DFT (PBEsol) run on aragonite calcium carbonate (remark: without LO-TO splitting) finished: maximum zone-center phonon frequency (no LO-TO splitting) = 1571 cm^-1; vs observed: highest zone-centre phonon 1575 cm⁻¹ (298 K, Raman spectroscopy)
rev-vdW-DF2 run on boron nitride (BN) (P-6m2, no. 187), ε_[11-20] = -0.5%, uniaxial finished: lowest zone-center optical phonon frequency (negative if imaginary) = 47.03 cm^-1
HSE06 hybrid DFT run on AlAs4GaIn2 (Pmm2, no. 25), under biaxial strain of -1.6% in the (100) plane finished: computed lowest direct bandgap = 1.162 eV
DFT-LDA run on Mn4Ni3Pd (Im-3m), at 12 GPa finished: lattice constant a = 5.610 Å, crystallographic density D_x = 9.449 g/cm^3, mean nearest-neighbor separation = 2.429 Å, shortest center-to-vertex distance in the Mn coordination polyhedron = 2.429 Å, distance from Mn to its farthest first-shell neighbor = 2.429 Å, volumetric strain = -5.498 %
WC run on MgO6Sn2Zn (R3, no. 146) (remark: doubtful: it includes the strain energy of another functional's geometry) finished: enthalpy of formation = -1.88 eV atom⁻¹
GFN1-xTB (tight binding) run on ordered InP0.6As0.4 (Cm, no. 8), ε_[010] = +2.4%, uniaxial finished: average volume per atom = 27.3 A^3/atom
PBEsol+D3 run on cubic Cl3CsHg (Pm-3m, no. 221), ε_[110] = -1.5%, uniaxial finished: lowest zone-center optical phonon frequency (negative if imaginary) = 36.95 cm^-1
MACE-MPA-0 (machine-learned potential) run on cadmium metasilicate (CdSiO3) (R-3c, no. 167) finished: enthalpy of formation = -1.98 eV atom⁻¹; vs observed: CdSiO3 (monoclinic, P21/c): formation enthalpy -1189 kJ/mol (298 K)